Compound & Space group & Case & Method & Mean atomic volume [Å3/atom] & lab value \\
\hline
tetragonal Ru$_2$GeZn & P4/mmm, No. 123 & - & PBEsol & 13.3 & - \\
tetragonal RbLiMgS$_2$ & I$\bar{4}$m2, No. 119 & - & PBEsol & 22.7 & - \\
orthorhombic BaPdP$_2$ & Cmcm, No. 63 & - & optPBE-vdW & 21.8 & - \\
monoclinic AuAsTe$_4$ & C2/m, No. 12 & at 6 GPa & HSE06 & 24.6 & - \\
orthorhombic PbBiO$_2$Cl & Cmcm, No. 63 & - & LDA & 18.4 & volume = 19.49 Å³/atom (diffraction) \\
tetragonal WRu$_3$Al$_2$ & P4/mmm, No. 123 & +2% biaxial strain in the (100) plane & HSE06 & 14.0 & - \\
Ag2CdGeSeTe3 & Cm & +2% uniaxial strain along [100] & MACE-MPA-0 (machine-learned potential) & 32.1 & - \\
cubic In$_4$Cu$_4$BiSb$_3$ & P$\bar{4}$3m, No. 215 & - & r²SCAN-L & 23.0 & - \\